tetragonal ScPdIn₅ (P4/mmm, tetragonal) | PBEsol | bulk modulus: 75 GPa
trigonal Zr₄Si₂CN (P3̄m1, trigonal) | r2SCAN | bulk modulus: 166 GPa
Ba2RhVO6 (Fm-3m) | r2SCAN | bulk modulus: 179 GPa
Ba2SrCaSe4 (P2/m) | PBEsol | bulk modulus: 44 GPa
tetragonal RbKSe (P4/nmm, tetragonal) | PET-OMat-S (machine-learned potential) | bulk modulus: 14 GPa
MgHg2Zn2S5 (Imm2) | PBEsol | bulk modulus: 66 GPa
TiVW6 (P4/mmm) | PBEsol | bulk modulus: 280 GPa
monoclinic CdHgZnTe₃ (Cm, monoclinic) | Stillinger-Weber (force field) | bulk modulus: 46 GPa
Cs2PbSe2O8 (R-3m) | PBEsol | bulk modulus: 33 GPa
tetragonal YZnNiGe₂ (I4̄m2, tetragonal) | HSE06 | bulk modulus: 109 GPa
Cu2GaAlTe4 (I-42m) | PBEsol | bulk modulus: 57 GPa
monoclinic LuSbCl₆ (C2, monoclinic) | rVV10 | bulk modulus: 14 GPa
cubic MgGd₃O (Pm3̄m, cubic) | PBEsol (remark: not the ground state) | bulk modulus: 68 GPa
tetragonal Ta₃CrMo₂ (P4/mmm, tetragonal) | PBEsol | bulk modulus: 242 GPa
trigonal HfW₂C₃ (P3̄m1, trigonal) | PBEsol | bulk modulus: 341 GPa
trigonal CdZn₇S₆Se₂ (P3m1, trigonal) | Stillinger-Weber (force field) | bulk modulus: 81 GPa
KLiBeTe2 (P3m1) | LDA+U | bulk modulus: 32 GPa
triclinic Ga₃SeS₂ (P1̄, triclinic) | PET-OMat-S+D3(BJ) (machine-learned potential) | bulk modulus: 33 GPa
monoclinic AuNO₂F₆ (P2/m, monoclinic) | rVV10 | bulk modulus: 22 GPa
tetragonal TiVN (P4/mmm, tetragonal) | PBEsol | bulk modulus: 245 GPa
GaAlPN (P-4m2) | PBEsol | bulk modulus: 122 GPa
monoclinic CdSnZn₂Te₄ (C2/m, monoclinic) | HSE06 | bulk modulus: 54 GPa
rhombohedral GeSe (R3m) | PBEsol | bulk modulus: 48 GPa; vs observed: GeSe (Pnma): bulk modulus 37.9 GPa
tetragonal KHBr₂ (I4/mcm, tetragonal) | PET-MAD-S 1.6 (machine-learned potential) | bulk modulus: 14 GPa